Computed values

compound	space group	system	method	result	observed
NiCo	P4/mmm	biaxially strained by +0.75% in the (001) plane	LDA	density of states N(E) averaged over approximately E_F ± 0.2 eV 1.218 states/eV per atom; electron spin polarization in an energy window around E_F -70.54 %; largest single-site spin moment (m_max) 1.596 μ_B	unstrained NiCo (Fm-3m): ordered moment = 1.8 μB (for Co, neutron diffraction)
MoZrN₂	P3̄m1	-	GGA-PBE	density of states N(E) averaged over approximately E_F ± 0.2 eV 0.313 states/eV per atom; ⟨v_F⟩ 3.618 10⁵ m/s	-
fcc Ni	-	biaxially strained by -0.5% in the (111) plane	r²SCAN	density of states N(E) averaged over approximately E_F ± 0.2 eV 1.246 states/eV per atom; ⟨v_F⟩ 3.509 10⁵ m/s; electron spin polarization in an energy window around E_F -77.30 %; largest single-site spin moment (m_max) 0.738 μ_B	unstrained Ni (Fm-3m): ordered moment = 0.6 μB (for Ni, reduced to saturation at 0 K)
YHf2Ta	Pmm2	-2.4% biaxial strain in the (001) plane	SCAN	density of states N(E) averaged over approximately E_F ± 0.2 eV 0.987 states/eV per atom	-
Ru3Ni	Pmmm	-	rev-vdW-DF2	density of states N(E) averaged over approximately E_F ± 0.2 eV 1.251 states/eV per atom; ⟨v_F⟩ 3.683 10⁵ m/s	-
AlZr₂N MAX phase	-	biaxially strained by -1% in the (0001) plane	GGA-PBEsol	density of states N(E) averaged over approximately E_F ± 0.2 eV 0.391 states/eV per atom	-
rock salt NbC	Fm3̄m	-	GGA-PBE	density of states N(E) averaged over approximately E_F ± 0.2 eV 0.371 states/eV per atom; ⟨v_F⟩ 8.012 10⁵ m/s	-
Rh₂YGe₂	I4/mmm	-	GGA-PBE	density of states N(E) averaged over approximately E_F ± 0.2 eV 0.482 states/eV per atom	-